LaYTaNbO8 (C2)
functional: DFT-PBE
remark: doubtful: it includes the strain energy of another functional's geometry
heat of formation: -3.20 eV atom⁻¹

IrGa3 (P42/mnm)
functional: revPBE
heat of formation: -0.32 eV atom⁻¹
lab value: formation enthalpy = -165 kJ/mol, or -0.427 eV/atom (298 K, direct synthesis calorimetry)

Mo2CoS4 (C2/m)
functional: BLYP
remark: doubtful: it includes the strain energy of another functional's geometry
heat of formation: -0.51 eV atom⁻¹

SnSiGe2O8 (Pmmm)
functional: DFT-PBE
heat of formation: -1.60 eV atom⁻¹

alpha2-Ti3Ga
functional: DFT-PBEsol
heat of formation: -0.35 eV atom⁻¹

Si3C (R3m)
functional: DFT-PBEsol
heat of formation: 0.26 eV atom⁻¹

BaNbSbO6 (P312, No. 149)
functional: DFT-PBE
heat of formation: -2.33 eV atom⁻¹

InGaAsSb (Pmn21)
functional: DFT-PBEsol
heat of formation: -0.13 eV atom⁻¹

ordered InGaSb0.75As0.25Bi (R3m, No. 160)
functional: DFT-PBEsol
remark: doubtful
heat of formation: 0.04 eV atom⁻¹

Sb6SSe4Te4 (Cm, No. 8), sheet, layer number N = 1
functional: DFT (LDA)
remark: doubtful: it includes the strain energy of another functional's geometry
heat of formation: -0.16 eV atom⁻¹

BiSb3Te6 (Pm, No. 6)
functional: r2SCAN+D4
remark: doubtful: it includes the strain energy of another functional's geometry
heat of formation: -0.16 eV atom⁻¹

MnSbSe2I (C2/m)
functional: SCAN
remark: doubtful: it includes the strain energy of another functional's geometry
heat of formation: -0.56 eV atom⁻¹